Cu2CdSiSe4 [I-42m] (on the lattice of Cu2CdGeSe4) was studied in HSE06 hybrid DFT, where its computed smallest direct gap equals 1.437 eV and its optical transition energy (median) equals 5.484 eV.
Y2SnC [P63/mmc] was studied in PET-OMat-S (machine-learned potential), where its ΔE$_{f}$ equals -0.60 eV/atom.
Within DFT (PBEsol), Al$_{8}$Co$_{2}$Ni$_{2}$RuW$_{3}$ [#69] is found to have a cell volume per atom of 13.1 Å3/atom.
Within PET-OMat-S (machine-learned potential), YAlI [P-3m1] (remark: doubtful: it includes the strain energy of another functional's geometry) is found to have a ΔE$_{f}$ of -0.98 eV/atom.
Co$_{2}$Sn$_{3}$ [#116] (+2% equibiaxial strain in (001)) was studied in DFT-LDA, where its N(E) within ~0.4 eV of E$_{F}$ equals 0.767 states/eV per atom, its spin polarization P close to the Fermi level equals -8.38 % and its maximum site-projected spin moment equals 0.477 Bohr magnetons.
Within r2SCAN meta-GGA, Mo$_{2}$O$_{6}$TiV [#146] (uniaxial strain ε = +1% along [0001]) is found to have a mean lateral strain ε$_{lat}$ of -0.492 %.
C$_{4}$WZr$_{4}$ [#87] was studied in PET-OMat-S (machine-learned potential) (remark: without LO-TO splitting), where its ω$_{max}$(Γ) equals 662 1/cm.
Within HISS, manganese aluminum boride MAB phase (-1.2% equibiaxial strain in (100)) is found to have a N(E) within ~0.2 eV of E$_{F}$ of 0.170 states/eV per atom, a spin polarization P close to the Fermi level of -9.56 % and a maximum site-projected spin moment of 0.871 Bohr magnetons. Experiment gives unstrained Mn2AlB2 (Cmmm) an ordered moment of 0.71 μB (for Mn, 1.6 K, neutron powder diffraction).
Co4AgSn5 [P4/mmm] was studied in r2SCAN meta-GGA, where its magnetic moment per atom equals 0.35 μB/atom.
Zr8MnNi [C2/m] (-1.5% uniaxial strain along [010]) was studied in r2SCAN meta-GGA, where its computed energy gap equals 0.00 eV.
Within vdW-DF-cx, Tl2SnF2Cl4 [C2/m] (+2% biaxial strain in the (001) plane) is found to have an average electron effective mass of 0.88 mₑ.
CaPbTl2Se2Br2 [R3m] was studied in HSE06 hybrid DFT, where its computed energy gap equals 1.68 eV.
Within DFT (PBEsol), Ta2W2Cu [I4/mmm] is found to have a wavenumber of the lowest-lying optical phonon at the Brillouin zone centre (negative if imaginary) of 100.9 1/cm.
Within DFT-LDA, CdGeMg$_{2}$S$_{4}$ [#8] is found to have a N(E) within ~0.2 eV of E$_{F}$ of 0.033 states/eV per atom.
Within r2SCAN meta-GGA, Al$_{3}$RhRu$_{2}$ [#123] is found to have a cell volume per atom of 13.2 Å3/atom.
GeHfO$_{8}$Si$_{2}$ [#119] was studied in LAK, where its computed energy gap equals 2.25 eV.
Within AM05, Ag$_{2}$Br$_{6}$Ir [#225] (keeping the K$_{2}$IrBr$_{6}$ lattice) is found to have a N(E) within ~0.2 eV of E$_{F}$ of 0.822 states/eV per atom.
Within DFT (PBEsol), lead zinc tungstate [#87] is found to have a ΔE$_{f}$ of -1.66 eV/atom.
Within r2SCAN meta-GGA, PbSrBiSbO6 [F-43m] is found to have a ΔE$_{f}$ of -1.76 eV/atom.
Within rev-vdW-DF2, Br$_{4}$LiY [#10] (uniaxial strain ε = -1% along [010]) is found to have a strain energy of 0.381 meV atom⁻¹ and an axial stress under uniaxial loading (tensile positive) of -0.399 GPa.
Hg$_{3}$Pb$_{3}$SeTe$_{5}$ [#8] was studied in DFT (PBEsol), where its cell volume per atom equals 34.5 Å3/atom.
Within PET-OMat-S (machine-learned potential), CdCr$_{2}$O$_{6}$V [#146] (R3 configuration, 100% heteroatomic pairs) is found to have a cell volume per atom of 11.1 Å3/atom.
Ag$_{4}$Se$_{8}$Sn$_{3}$ [#166] (-1.6% equibiaxial strain in (11-20)) was studied in MACE-MPA-0 (machine-learned potential), where its cell volume per atom equals 25.5 Å3/atom.
CuGeYb [#194] was studied in r²SCAN-L (remark: doubtful: it includes the strain energy of another functional's geometry), where its ΔE$_{f}$ equals -0.59 eV/atom.